monoclinic Zn5CdSSe5 in Cm, shear strain of +3.6% between the [001] and [010] directions
functional: hybrid DFT (HSE06)
calculated Eg^dir: 2.351 eV

rhombohedral GaCdAsS in R3m
functional: GW (G₀W₀@HSE06)
calculated bandgap energy: 1.76 eV

2H-tungsten(IV) sulfide, under biaxial strain of +1.5% in the (0001) plane
functional: DD-RSH-CAM
calculated bandgap energy: 1.39 eV
experiment: WS2 (P63/mmc): band gap = 1.3 eV (single crystal, p-type)

CaMg2N2 in P-3m1, -2.25% uniaxial strain along [0001]
functional: HSE06+BSE
BSE refractive index at 589 nm: 2.521

orthorhombic AgYCaSe3 in Cmcm, constrained to the SrYAgSe3 lattice
functional: optB88-vdW
calculated bandgap energy: 1.39 eV

orthorhombic Cd2ZnTe3 in Cmc2_1
functional: evGW0@r²SCAN
calculated bandgap energy: 2.02 eV

tetragonal In2GaAsBi2 in I-4m2
functional: DFT (LDA)
C33: 67.11 GPa
C44: 27.82 GPa
isotropic Poisson ratio (VRH): 0.303
longitudinal sound speed in the polycrystalline material: 3.299 km s⁻¹
polycrystalline shear wave velocity: 1.753 km s⁻¹
Debye temperature from elastic constants: 184.7 K

hexagonal BaHOI in P6_3mc
functional: r²SCAN+D3(BJ)
effective mass of electrons: 0.37 m_0

tetragonal InAu2Mg3 in P4/mmm
functional: DFT-PBEsol
formation energy from the elements: -0.44 eV/atom

cubic TiZr3C in Pm-3m
functional: HSEsol+SOC
bulk modulus B: 144 GPa

monoclinic SnSTe in C2/m, under biaxial strain of -1.6% in the (100) plane
functional: SCAN+rVV10
electronic density of states near the Fermi level (within about 0.2 eV): 0.181 states/eV per atom

tetragonal ordered Cd0.8Mg0.2S in I-4m2
functional: SevenNet-l3i5 (machine-learned potential)
C44: 22.26 GPa
isotropic Poisson ratio (VRH): 0.365
longitudinal sound speed in the polycrystalline material: 4.202 km s⁻¹
polycrystalline shear wave velocity: 1.939 km s⁻¹
Debye temperature from elastic constants: 220.8 K

tetragonal Tl2SBr2Cl4 in I4/mmm
functional: optPBE-vdW
formation energy from the elements: -0.75 eV/atom

InSc2Al2N5 in Imm2
functional: DFT (r2SCAN)
highest phonon frequency at q = 0 for the cell used in the calculation: 722.0 1/cm

monoclinic BiLiNa3Cs2As in Pm
functional: DFT (LDA)
remark: without LO-TO splitting
highest-frequency Γ mode without LO–TO splitting: 286 1/cm

rutile hafnium(IV) oxide, under biaxial strain of +2% in the (001) plane
functional: DFT (r2SCAN)
remark: without LO-TO splitting
highest-frequency Γ mode without LO–TO splitting: 776 1/cm
experiment: unstrained HfO2 (P21/c): highest zone-centre phonon = 773 cm⁻¹ (Raman scattering)

TaPd5 in Cmmm, +1.6% biaxial strain in the (010) plane
functional: DFT (r2SCAN)
V/N: 15.4 Å^3/atom

MgTiO3 in Cmc21
functional: DFT-PBEsol
remark: doubtful: two programs disagree under PBEsol
softest optical mode frequency at q = 0 (negative if unstable): 47.99 1/cm

rhombohedral ordered Ga0.5Al0.5P0.75Sb0.25 in R3m
functional: DFT (r2SCAN)
hole effective mass mh* harmonically averaged over directions: 0.273 m_0

rhombohedral ScLiSeTe in R3m
functional: DFT-PBEsol
C13: 23.96 GPa
C33: 66.78 GPa
C44: 23.72 GPa
isotropic Poisson ratio (VRH): 0.237
longitudinal sound speed in the polycrystalline material: 4.128 km s⁻¹
polycrystalline shear wave velocity: 2.424 km s⁻¹

trigonal Zr2HfS2Se4 in P3m1, +1.5% biaxial (0001) strain at constant perpendicular cell length
functional: PET-OMAD-S+D3(BJ) (machine-learned potential)
remark: without LO-TO splitting
highest-frequency Γ mode without LO–TO splitting: 317 1/cm

trigonal Ba2SeH2 in P-3m1, at 4 GPa
functional: r²SCAN+D4
static k value: 9.0

monoclinic AlInBAs3 in Cm
functional: DFT (r2SCAN)
V/N: 21.1 Å^3/atom

triclinic ScKGeBr3Cl3 in P1
functional: DFT (r2SCAN)
formation energy from the elements: -1.77 eV/atom